DFT results

formula & space group & system & functional & remark & result & expt. \\
\hline
Sc$_6$C$_5$N & C2/m, No. 12 & - & PET-OMat-S (machine-learned potential) & - & minimum optical phonon frequency ω$_{min}$ at the Γ point (imaginary modes negative) 187.8 cm-1 & - \\
Sb4S3SeTe2 & - & sheet, +2% uniaxial strain along a shortest lattice vector & PW91 & doubtful & ionization potential 5.29 eV & - \\
alpha-cobalt sulfate & - & at 3 GPa & PET-OMat-S (machine-learned potential) & - & cell volume per atom 11.1 Å^3/atom & CoSO4 (Pnma) at ambient pressure: volume = 11.45 Å³/atom (diffraction) \\
vanadium disulfide (VS$_2$) & P-3m1, No. 164 & - & DFT-PBE & - & D(E) averaged from about 0.2 eV below to about 0.2 eV above E$_F$ 0.687 states/eV per atom; Fermi-surface average of v$_F$ 3.395 10⁵ m/s & - \\
MgGd4Pt & F-43m & - & PBE+U & - & largest single-site spin moment (m$_{max}$) 7.080 Bohr magnetons & - \\
hexagonal zinc telluride & P6$_3$mc, No. 186 & - & revPBE+D3(BJ) & - & cell volume per atom 27.9 Å^3/atom & volume = 27.59 Å³/atom (diffraction) \\
rock-salt tin monosulfide & Fm-3m, No. 225 & - & SevenNet-0 (machine-learned potential) & - & longitudinal wave speed c$_L$ in a polycrystal 3.933 km s⁻¹; v$_t$ (polycrystal) 1.925 km s⁻¹; elastic-constant Debye temperature T$_D$ 220.1 K & SnS (Pnma): longitudinal speed of sound = 3715 m/s (ultrasonic pulse echo), transverse speed of sound = 1701 m/s (ultrasonic pulse echo); SnS (orthorhombic, Pnma): Debye temperature = 270 K (80 K) \\
alpha-cristobalite-like carbon dioxide & - & -3.6% biaxial strain in the (001) plane, other dimensions held & DFT-PBEsol & - & mean distance to the closest neighbouring atom 1.373 Å; d$_{min}$(O–first shell) 1.373 Å; longest center-to-vertex distance in the O coordination polyhedron 1.393 Å & - \\
RhCo2 & P-3m1 & +1% biaxial strain in the (0001) plane & DFT-PBEsol & - & magnetic moment 1.15 Bohr magnetons per atom & - \\
Ge3SiO8 & Cmmm & - & DFT-HSE06 & - & calculated band gap 3.83 eV & - \\
CuVSSe & Pmm2, No. 25 & +1% biaxial strain in the (001) plane, other dimensions held & PET-OMat-S (machine-learned potential) & - & E$_{strain}$ 1.950 meV atom⁻¹; mean biaxial stress (tension positive) 1.502 GPa & - \\
C15 CaAl2 & Fd-3m & - & SCAN & doubtful: it includes the strain energy of another functional's geometry & E$_f$ -0.35 eV/atom & formation enthalpy = -100 kJ/mol \\
AgLiTa2O6 & Cmmm & - & SevenNet-0 (machine-learned potential) & - & minimum optical phonon frequency ω$_{min}$ at the Γ point (imaginary modes negative) -224.1 cm-1 & - \\
VFe$_2$Co & P4/mmm, No. 123 & +0.75% uniaxial strain along [100] & rev-vdW-DF2 & doubtful & D(E) averaged from about 0.2 eV below to about 0.2 eV above E$_F$ 1.040 states/eV per atom; Fermi-surface average of v$_F$ 2.158 10⁵ m/s; spin polarization P close to the Fermi level -68.69 %; largest single-site spin moment (m$_{max}$) 1.721 Bohr magnetons & - \\
NbZr$_2$O$_6$ & Immm, No. 71 & - & PET-MAD-S 1.6 (machine-learned potential) & - & cell volume per atom 10.7 Å^3/atom & - \\
BaCa$_2$Ti$_3$O$_9$ & Cmmm, No. 65 & +0.5% biaxial strain in the (100) plane & rigid-ion Morse (force field) & - & E$_{strain}$ 0.641 meV atom⁻¹; mean biaxial stress (tension positive) 1.731 GPa & - \\
wurtzite aluminum arsenide & - & - & GFN1-xTB (tight binding) & - & G$_H$ 27.42 GPa; aggregate Young's modulus Y (VRH) 72.41 GPa; elastic modulus C$_{11}$ 106.1 GPa; elastic modulus C$_{12}$ 54.28 GPa; elastic modulus C$_{13}$ 37.60 GPa; elastic modulus C$_{33}$ 134.2 GPa & AlAs (F-43m): shear modulus = 42.4 GPa, Young's modulus = 116 GPa \\
K2TaNbO6 & P4/mmm & +2.4% uniaxial strain along [001] & PET-OMat-S (machine-learned potential) & - & E$_{strain}$ 7.859 meV atom⁻¹; tension-positive uniaxial stress 7.694 GPa & - \\
YSc3InN5 & R3m & +3.6% biaxial strain in the (0001) plane & DFT-PBEsol & - & calculated band gap 0.45 eV & - \\
HgGaSeTe & C2, No. 5 & - & DFT-PBE & - & ρ$_{calc}$ 5.062 g cm⁻³; mean distance to the closest neighbouring atom 2.602 Å; lattice parameter a 9.866 Å; lattice parameter b 12.15 Å; lattice parameter c 6.885 Å; lattice angle β of the conventional cell 130.7 deg & - \\
CaPt$_2$Cd & Fm-3m, No. 225 & - & PET-OMat-S (machine-learned potential) & - & minimum optical phonon frequency ω$_{min}$ at the Γ point (imaginary modes negative) 61.08 cm-1 & - \\
LaNi$_2$Ge$_2$ & I4/mmm, No. 139 & -1% uniaxial strain along [001] & PET-OMat-S (machine-learned potential) & - & cell volume per atom 17.5 Å^3/atom & - \\
PdAu$_2$Bi & P3m1, No. 156 & at 8 GPa & revTPSS & doubtful & Fermi-surface average of v$_F$ 8.112 10⁵ m/s & - \\
Fe$_4$Co$_3$Pt & P4/mmm, No. 123 & - & MACE-MPA-0 (machine-learned potential) & - & cell volume per atom 12.3 Å^3/atom & - \\
HfSnO4 & Pmn21 & at 20 GPa & DFT-r2SCAN & - & calculated band gap 4.13 eV & - \\
6H-silicon carbide & P6$_3$mc, No. 186 & started as P63mc & DFT-PBE & doubtful: it includes the strain energy of another functional's geometry & total-energy difference E − E_R3m -0.02 meV atom⁻¹ & - \\
HfSnS2Se2 & P3m1 & +3% biaxial strain in the (0001) plane & HSE06@PBE & - & calculated minimum direct band gap 2.044 eV & - \\
HfZrTi$_2$O$_8$ & C2/m, No. 12 & -0.5% biaxial strain in the (100) plane & LAK & - & calculated minimum direct band gap 2.688 eV & - \\
Rh3CoO6 & Amm2 & - & PBE+U & - & lattice parameter a 3.094 Å; lattice parameter b 10.08 Å; lattice parameter c 7.151 Å & - \\
RuAl$_5$Cu & P-6m2, No. 187 & - & DFT-PBE & doubtful: the k-mesh, or the interpolation on it, may be too coarse & lattice parameter a 2.881 Å; lattice parameter c 29.63 Å; ρ$_{calc}$ 4.671 g cm⁻³; mean distance to the closest neighbouring atom 2.635 Å & - \\
Mn$_5$FeSn$_2$ & Amm2, No. 38 & at 10 GPa & AM05 & - & magnetic moment 1.17 Bohr magnetons per atom & - \\
NbAg & P4/nmm, No. 129 & +0.5% biaxial strain in the (001) plane & DFT-PBE & - & D(E) averaged from about 0.2 eV below to about 0.2 eV above E$_F$ 0.790 states/eV per atom; Fermi-surface average of v$_F$ 3.999 10⁵ m/s & - \\